{"compound": "spinel MnV2O4", "method": "WC", "remark": "not the ground state", "DOS near EF (about ±0.4 eV) [states/eV per atom]": 0.782, "spin polarization ratio near the Fermi energy [%]": 76.62, "highest spin magnetic moment among all atomic sites [μ_B]": 3.822, "observed": "ordered moment 4.2 μB (for Mn, roughly, at 5 K, by neutron diffraction, on a powder)"}
{"compound": "RuTi2", "space_group": "I4/mmm", "method": "LDA", "DOS near EF (about ±0.4 eV) [states/eV per atom]": 1.038}
{"compound": "PdAg", "space_group": "Fddd", "method": "r2SCAN", "DOS near EF (about ±0.4 eV) [states/eV per atom]": 0.441}
{"compound": "Sn3CdZn2O6", "space_group": "P3m1", "method": "HSE06", "DOS near EF (about ±0.4 eV) [states/eV per atom]": 0.121}